First-principles data

Task: estimate the r2SCAN0 result for Rb$_{2}$Li$_{2}$ThO$_{4}$ [C2/m].
Answer: calculated E$_{g}$ 5.27 eV

Q: What does DFT-PBEsol give for TaCu$_{2}$ [Immm]?
A: The average volume per atom is 13.5 Å3/atom.

Q: What does DFT-PBEsol give for HfMgB$_{4}$ [P6/mmm] ((2+2) SL)?
A: The ΔE$_{f}$ is -0.60 eV atom⁻¹.

Q: What does DFT-PBEsol give for Cu3Au-type TaIr$_{3}$ (external pressure of 4 GPa) (remark: without LO-TO splitting)?
A: The top zone-centre optical mode is 184 cm-1.

Q: What does MGGAC give for WCrO$_{4}$ [Immm]?
A: The total magnetic moment per atom is 0.00 μB/atom.

Task: estimate the PBE0+SOC result for InAl$_{3}$Bi$_{4}$ [Cm].
Answer: average volume per atom 33.6 Å3/atom

Task: estimate the MACE-MPA-0 (machine-learned potential) result for K$_{2}$ScSbTe$_{3}$S [Pm] (uniaxial [001] strain of +1.2%).
Answer: strain energy per atom 0.584 meV per atom and axial stress under uniaxial loading (tensile positive) 0.478 GPa

Q: What does DFT-HSE06 give for Cd$_{2}$SeTe [P-4m2]?
A: The calculated E$_{g}$ is 1.32 eV.

Q: What does DFT-HSE06 give for InS [Pnnm]?
A: The calculated E$_{g}$ is 2.49 eV.
In experiments on InS (Pnnm), the band gap is 1.9 eV (single crystal, 300 K, optical measurements).

Task: estimate the DFT (LDA) result for HfSnSe$_{4}$ [P2/m].
Answer: average volume per atom 24.3 Å3/atom

Task: estimate the AM05 result for WPd2 [Immm] (+1% biaxial strain in the (001) plane).
Answer: average volume per atom 14.6 Å3/atom

Q: What does OFR2 give for Cu3Au-type Pt$_{3}$Cd?
A: The ΔE$_{f}$ is -0.20 eV atom⁻¹.

Q: What does MACE-MPA-0 (machine-learned potential) give for LaMgZn$_{2}$Al$_{2}$ [P-3m1]?
A: The ΔE$_{f}$ is -0.33 eV atom⁻¹.

Q: What does optB86b-vdW give for BaCu2Al [R-3m] (+1.5% uniaxial strain along [0001])?
A: The N(E) within ~0.2 eV of E$_{F}$ is 0.519 states/eV per atom and the average Fermi velocity is 5.725 10⁵ m/s.

Q: What does rVV10 give for Sb$_{4}$S$_{3}$SeTe$_{2}$ [R3m] (+1.8% [11-20]/[1-100] shear strain) (remark: without LO-TO splitting)?
A: The top zone-centre optical mode is 236 cm-1.

Task: estimate the WC result for W3Si4 [I4/mmm].
Answer: ΔE$_{f}$ -0.36 eV atom⁻¹

Q: What does DFT-PBEsol give for ScRhZn$_{4}$ [F-43m] (uniaxial [001] strain of +2.4%) (remark: doubtful)?
A: The one-third of the trace of the high-frequency dielectric tensor is 29.89 and the n$_{avg}$ (long-wavelength limit, mean over directions) is 5.467.

Task: estimate the DFT (LDA) result for Nb3VAu3 [P-6m2] (remark: not the ground state; doubtful: it includes the strain energy of another functional's geometry).
Answer: energy of mixing ΔE$_{mix}$ (reference states: Nb$_{4}$Au$_{3}$ and V$_{4}$Au$_{3}$, both in space group P6/mmm) 60.99 meV per atom

Task: estimate the optB88-vdW result for Mg$_{2}$TaN$_{3}$ [C2/m].
Answer: directionally averaged hole effective mass (harmonic mean) 0.558 m_e

Q: What does G0W0+BSE give for Ag$_{2}$PbCdCl$_{6}$ [R3]?
A: The binding energy of the first direct exciton is 0.815 eV, the first bright exciton energy E$_{X}$ is 4.064 eV and the n(589 nm) with excitonic effects is 2.033.

Task: estimate the PET-OMat-S (machine-learned potential) result for Cu$_{2}$Au$_{2}$Ag [C2/c].
Answer: incompressibility 126 GPa

Q: What does DFT-PBEsol give for Ga4Al2PSb5 [P3m1]?
A: The C$_{44}$ is 25.54 GPa, the Hill-averaged Poisson ratio is 0.265, the Vickers hardness predicted by an empirical model is 4.716 GPa, the longitudinal sound speed in the polycrystalline material is 4.441 km/s, the transverse wave speed c$_{T}$ in a polycrystalline solid is 2.511 km/s and the Debye temperature from elastic wave velocities is 276.6 K.

Q: What does DFT-HSE06 give for Hf$_{4}$AsGaN$_{2}$ [P-6m2] (at the lattice parameters of Hf$_{4}$AuGaN$_{2}$)?
A: The N(E) within ~0.2 eV of E$_{F}$ is 0.315 states/eV per atom.

Task: estimate the DFT-r2SCAN result for MoS$_{3}$ [Imma].
Answer: N(E) within ~0.2 eV of E$_{F}$ 0.678 states/eV per atom